Crystal & Symmetry & System & Method & Remark & Result & observed \\
\hline
NaInI2O6 & Pc & - & PBEsol & doubtful: the cell's symmetry or starting geometry may have kept it from a lower structure & ρ 3.768 g/cm3; mean NN distance 1.922 Å; unit cell dimension a 5.951 Å; b 11.25 Å; c-axis length 8.748 Å; conventional-cell β 132.8 deg & - \\
C-type lanthanum(III) oxide & - & - & PBEsol & - & ρ 6.038 g/cm3; mean NN distance 2.397 Å; unit cell dimension a 11.28 Å; mean La-site bond distance (CN = 6) 2.424 Å & density = 5.898 g/cm³ (cubic), a = 11.4 Å (powder) \\
MgPdF4 & Cmmm & - & PBE & - & ρ 4.409 g/cm3; mean NN distance 2.058 Å; unit cell dimension a 6.759 Å; b 6.809 Å; c-axis length 3.384 Å; mean Pd-site bond distance (CN = 6) 2.182 Å & - \\
N₇Sc₄Y₃ & #8 & - & r2SCAN & - & ρ 5.019 g/cm3; mean NN distance 2.278 Å; unit cell dimension a 14.45 Å; b 3.311 Å; c-axis length 8.126 Å; conventional-cell β 112.1 deg & - \\
As₃Ga₅P₂ & #160 & - & PBE & - & ρ 4.681 g/cm3; mean NN distance 2.424 Å; unit cell dimension a 3.995 Å; c-axis length 48.93 Å; mean Ga-site bond distance (CN = 4) 2.447 Å & - \\
BiPb & #123 & ε_biax = -1% in the (110) plane & PBE & - & ρ 10.74 g/cm3 & - \\
In₅N₇Y₂ & #166 & - & PBEsol & - & ρ 7.725 g/cm3; mean NN distance 2.353 Å; unit cell dimension a 3.358 Å; c-axis length 56.11 Å; mean In-site bond distance (CN = 6) 2.351 Å & - \\
AsAuLi₂Se₄ & #111 & - & PBEsol & - & ρ 5.256 g/cm3; mean NN distance 2.440 Å; unit cell dimension a 5.754 Å; c-axis length 5.742 Å; mean Se-site bond distance (CN = 4) 2.491 Å & - \\
C₅Nb₄W & #166 & - & PBE & - & ρ 9.215 g/cm3; mean NN distance 2.219 Å; unit cell dimension a 3.152 Å; c-axis length 38.69 Å; mean Nb-site bond distance (CN = 6) 2.239 Å & - \\
CuGaP₂Rb & #115 & - & LDA & - & ρ 4.066 g/cm3; mean NN distance 2.540 Å; unit cell dimension a 3.770 Å; c-axis length 8.067 Å; mean P-site bond distance (CN = 4) 2.374 Å & - \\
BP₂Sb & #164 & - & PBE+D3(BJ) & - & ρ 4.787 g/cm3; mean NN distance 2.108 Å; unit cell dimension a 3.202 Å; c-axis length 15.20 Å; average distance from the Sb site to its first coordination shell 2.344 Å & - \\
InGaP2 & R-3m & - & r2SCAN & - & ρ 5.469 g/cm3; mean NN distance 2.618 Å; unit cell dimension a 3.750 Å; c-axis length 18.43 Å; mean P-site bond distance (CN = 6) 2.657 Å & - \\
Pd5SiSn & R3m & at 12 GPa & PBE & - & ρ 10.71 g/cm3; mean NN distance 2.514 Å; d_min(Si–first shell) 2.319 Å; longest center-to-vertex distance in the Si coordination polyhedron 2.771 Å; ΔV/V0 -10.69 % & - \\
B₂Ga₂N₃Sb & #25 & - & PBE+D3(BJ) & - & ρ 5.511 g/cm3; mean NN distance 1.800 Å; unit cell dimension a 2.753 Å; b 2.992 Å; c-axis length 11.88 Å; mean Sb-site bond distance (CN = 2) 2.420 Å & - \\
LaCr2B6 & Immm & - & r2SCAN & - & ρ 5.953 g/cm3; mean NN distance 1.986 Å; unit cell dimension a 3.088 Å; b 6.621 Å; c-axis length 8.396 Å; mean La-site bond distance (CN = 26) 3.072 Å & - \\
IrNiSi₄ & #166 & - & PBEsol & - & ρ 7.097 g/cm3; mean NN distance 2.363 Å; unit cell dimension a 3.916 Å; c-axis length 19.20 Å; mean Ir-site bond distance (CN = 8) 2.430 Å & - \\
BCuSi & #194 & - & PBEsol & - & ρ 4.868 g/cm3; mean NN distance 2.184 Å; unit cell dimension a 3.399 Å; c-axis length 6.986 Å; mean Cu-site bond distance (CN = 12) 2.627 Å & - \\
AgPd₃Sn & #160 & - & PBEsol & - & ρ 10.87 g/cm3; mean NN distance 2.732 Å; unit cell dimension a 2.944 Å; c-axis length 33.32 Å; mean Pd-site bond distance (CN = 12) 2.842 Å & - \\
Na2ScTa2O8 & P4/mmm & - & PBE & - & ρ 4.845 g/cm3; mean NN distance 2.220 Å; unit cell dimension a 3.773 Å; c-axis length 13.99 Å; mean Na-site bond distance (CN = 8) 3.046 Å & - \\
Ti2Nb3WN6 & P3m1 & - & PBEsol & - & ρ 8.900 g/cm3; mean NN distance 2.134 Å; unit cell dimension a 3.006 Å; c-axis length 15.32 Å; mean W-site bond distance (CN = 6) 2.160 Å & - \\
fct CoPt & - & ↑↓↑↓ spin stacking of (100) planes & PBE & - & ρ 15.71 g/cm3; mean NN distance 2.650 Å & CoPt (phase not stated): density = 15.74 g/cm³ (annealed, partially ordered) \\
MgHgZnTe3 & P3m1 & P3m1 order with 50% unlike pairs & PBEsol & - & ρ 5.850 g/cm3; mean NN distance 2.709 Å; unit cell dimension a 8.948 Å; c-axis length 11.02 Å & - \\
HfSSe & P3m1 & - & PBE+D3(BJ) & - & ρ 7.004 g/cm3; mean NN distance 2.579 Å; unit cell dimension a 3.657 Å; c-axis length 5.926 Å; mean Hf-site bond distance (CN = 6) 2.601 Å & - \\
Nb3Al3C5 & P63/mmc & - & r2SCAN & - & ρ 5.667 g/cm3; mean NN distance 2.089 Å; unit cell dimension a 3.257 Å; c-axis length 26.77 Å; mean Nb-site bond distance (CN = 6) 2.304 Å & - \\